First-principles data

TiAu4 in C2/m
functional: PBE
unit-cell edge length a: 9.297 angstrom
unit-cell parameter b: 4.013 angstrom
c-axis length: 6.575 angstrom

Pb7S6Se in R-3m
functional: r2SCAN
unit-cell edge length a: 4.246 angstrom
c-axis length: 72.76 angstrom

YB₂C₂ in P4/mbm, Sc_Y center, sublattice concentration 1/8
functional: r2SCAN
unit-cell edge length a: 5.328 angstrom
c-axis length: 3.548 angstrom
average bond length at the dopant site (16 nearest neighbors): 2.671 angstrom
volumetric strain based on volume per atom: -1.240 %

ScSb₃Se₂Te₄, Ti_Sb center (site 2 of 3) in a sheet, sublattice concentration 1/6
functional: PBE
unit-cell edge length a: 4.119 angstrom
unit-cell parameter b: 7.403 angstrom
geometric thickness (center to center of the outermost atoms): 7.043 angstrom
average bond length at the dopant site (6 nearest neighbors): 2.767 angstrom
per-atom area change ΔA/A_0: -0.446 %

lithium carbide (LiC) in Immm, Mg_Li center, -1.5% equibiaxial strain parallel to (100), Mg doping level 12.5%
functional: PBE
unit-cell edge length a: 3.601 angstrom
unit-cell parameter b: 4.757 angstrom
c-axis length: 5.286 angstrom
average bond length at the dopant site (2 nearest neighbors): 2.169 angstrom
volumetric strain based on volume per atom: -1.836 %

NiPS in P2₁3, Se_S center, sublattice concentration 1/8
functional: PBE
unit-cell edge length a: 5.575 angstrom
average bond length at the dopant site (4 nearest neighbors): 2.380 angstrom
volumetric strain based on volume per atom: 1.286 %

Ag-Zn compound Ag₅Zn₈ in I4̄3m
functional: PBEsol
unit-cell edge length a: 9.227 angstrom
measured: a = 9.34 Å (γ, cI52)

ZrN in P63/mmc, C substituting for N, 12.5% C
functional: r2SCAN
unit-cell edge length a: 3.200 angstrom
c-axis length: 5.501 angstrom
average bond length at the dopant site (6 nearest neighbors): 2.294 angstrom
volumetric strain based on volume per atom: 1.045 %

MoSi2-type PdTi₂
functional: PBE
unit-cell edge length a: 3.120 angstrom
c-axis length: 9.978 angstrom
volumetric mass density: 6.912 g/cm3
average nearest-neighbor distance ⟨d_NN⟩: 2.749 angstrom
minimum interatomic distance: 2.749 angstrom
measured: a = 3.095 Å (MoSi2 type)

indium gallium aluminum arsenide (InGa₄AlAs₆) in P3m1, S_As center (site 5 of 6), x_S = 4.17%
functional: PBEsol
unit-cell edge length a: 4.069 angstrom
c-axis length: 19.99 angstrom
average bond length at the dopant site (4 nearest neighbors): 2.512 angstrom
volumetric strain based on volume per atom: 0.381 %

InAlO3 in R32, W substituting for In, 1 in 8
functional: PBE
unit-cell edge length a: 5.240 angstrom
c-axis length: 13.71 angstrom
average bond length at the dopant site (6 nearest neighbors): 2.133 angstrom
volumetric strain based on volume per atom: -0.406 %

wolframite indium tantalate in P2/c
functional: r2SCAN
unit-cell edge length a: 4.843 angstrom
unit-cell parameter b: 5.800 angstrom
c-axis length: 5.168 angstrom
measured: a = 4.826, b = 5.775, c = 5.155 Å (wolframite, powder XRD, on the paper's own axes)

lithium hafnate (Li₂HfO₃) in C2/m
functional: LDA
unit-cell edge length a: 9.341 angstrom
unit-cell parameter b: 4.123 angstrom
c-axis length: 3.150 angstrom
β angle of the conventional unit cell: 90.19 deg

ordered Sn₀.₅Si₀.₅C in P4̄m2, N_C center, sublattice concentration 1/16
functional: PBE
unit-cell edge length a: 3.311 angstrom
c-axis length: 4.790 angstrom
average bond length at the dopant site (4 nearest neighbors): 2.079 angstrom
volumetric strain based on volume per atom: -0.349 %

titanium tin selenide (TiSn₃Se₈) in P3̄m1, In_Sn center (site 2 of 2), sublattice concentration 1/9
functional: PBE+D3(BJ)
unit-cell edge length a: 3.767 angstrom
c-axis length: 23.38 angstrom
average bond length at the dopant site (6 nearest neighbors): 2.734 angstrom
volumetric strain based on volume per atom: -1.230 %

magnesium metasilicate (MgSiO₃) in C2/m, Sb_Mg center, x_Sb = 25%
functional: PBEsol
unit-cell edge length a: 12.74 angstrom
unit-cell parameter b: 2.816 angstrom
c-axis length: 6.201 angstrom
average bond length at the dopant site (6 nearest neighbors): 2.371 angstrom
volumetric strain based on volume per atom: 13.70 %